1. rutile GeO2 [P42/mnm], -0.8% uniaxial strain along [100]: rigid-ion Morse (force field) volume 9.4 Å³ per atom; vs measured: unstrained GeO2 (P42/mnm): volume 9.21 Å³/atom (diffraction)
2. LaBiAl2O6 [I-42m]: DFT (PBEsol) volume 10.7 Å³ per atom
3. TiN: DFT (PBE) volume 9.6 Å³ per atom; vs measured: volume 9.49 Å³/atom (diffraction)
4. Pb4SSe2Te [Cm], (100)-plane biaxial strain: +0.75%: DFT (PBEsol) volume 29.1 Å³ per atom
5. LaAgPb5 [P4/mmm], (001)-plane biaxial strain: +1.5%: DFT (PBE) volume 31.3 Å³ per atom
6. KYS2 [R-3m], +1% uniaxial strain parallel to [11-20]: PET-OMat-S (machine-learned potential) volume 26.3 Å³ per atom; vs measured: unstrained KYS2 (R-3m): volume 25.54 Å³/atom (293 K, diffraction)
7. Ba2InTaO6 [Fm-3m]: MACE-MPA-0 (machine-learned potential) volume 14.8 Å³ per atom
8. LuBa2Cu3O6 [P4/mmm], +0.8% uniaxial strain along [001]: DFT (PBE) volume 15.2 Å³ per atom; vs measured: unstrained LuBa2Cu3O6 (P4/mmm): volume 14.55 Å³/atom (diffraction)
9. zinc-blende TiC [F-43m]: GFN1-xTB (tight binding) volume 12.0 Å³ per atom; vs measured: TiC (Fm-3m): volume 10.13 Å³/atom (diffraction)
10. Al6PAs5 [P3m1]: DFT (PBEsol) volume 22.5 Å³ per atom
11. Mo2CoNiSi2 [R-3m], (0001)-plane biaxial strain: +1%: MACE-MPA-0 (machine-learned potential) (remark: doubtful: it relaxed to a cell whose proportions differ from the given one's by over 8%) volume 14.4 Å³ per atom
12. InGa2AlSe6 [Cm]: DFT (PBE) volume 26.0 Å³ per atom
13. Y4Pd4AlBi [P4/m], -3% uniaxial strain parallel to [100]: PW91 volume 22.1 Å³ per atom
14. NaCrP2S7 [C2], (001)-plane biaxial strain: -1.2%: PET-OMat-S (machine-learned potential) volume 25.1 Å³ per atom
15. Ce2LaO3 [P-3m1]: DFT (PBE) volume 16.1 Å³ per atom
16. w-BN [P63mc]: vdW-DF-cx volume 6.0 Å³ per atom; vs measured: BN (F-43m): volume 5.91 Å³/atom (diffraction)
17. In2PAs [I-42d]: DFT-LDA volume 26.2 Å³ per atom
18. C40 VSi2: DFT (PBEsol) volume 12.5 Å³ per atom; vs measured: volume 12.82 Å³/atom (diffraction)
19. PbGeSTe [R3m]: WC volume 25.9 Å³ per atom
20. TiNbGe2Si2 [F222]: DFT (PBEsol) volume 14.9 Å³ per atom
21. SiO2 [P6422]: r²SCAN+rVV10 volume 13.6 Å³ per atom; vs measured: volume 13.23 Å³/atom (diffraction)
22. Fe6GaSn [P4/mmm]: DFT (PBEsol) volume 12.4 Å³ per atom
23. hexagonal Mg2Ni [P6222], (11-20)-plane biaxial strain: +0.5%: EAM (force field) (remark: doubtful: it relaxed to a cell whose proportions differ from the given one's by over 8%) volume 19.3 Å³ per atom; vs measured: unstrained Mg2Ni (P6222): volume 17.25 Å³/atom (diffraction)
24. magnetite (Fe3O4): AM05+U volume 10.4 Å³ per atom; vs measured: volume 10.57 Å³/atom (diffraction)
25. Pd2GeSi [P21/m]: DFT (PBEsol) volume 15.2 Å³ per atom
26. wurtzite SiGe, at a pressure of 2 GPa: r2SCAN meta-GGA volume 20.8 Å³ per atom
27. Ba4AlSn3 [Pmm2], (001)-plane biaxial strain: +1.2%: PET-MAD-S 1.6 (machine-learned potential) volume 39.8 Å³ per atom
28. chalcopyrite CuAlS2: DFT (PBE) volume 18.8 Å³ per atom; vs measured: volume 18.38 Å³/atom (diffraction)
29. GeSc2Te4 [I-4m2]: DFT (PBE) volume 29.2 Å³ per atom
30. TaW [P4/mmm]: r2SCAN meta-GGA volume 17.1 Å³ per atom
31. PbMgS2 [R-3m]: DFT (PBEsol) volume 21.5 Å³ per atom
32. rutile TiO2 [P42/mnm], -0.8% uniaxial strain parallel to [001]: PET-OMat-S (machine-learned potential) volume 10.7 Å³ per atom; vs measured: unstrained TiO2 (P42/mnm): volume 10.38 Å³/atom (diffraction)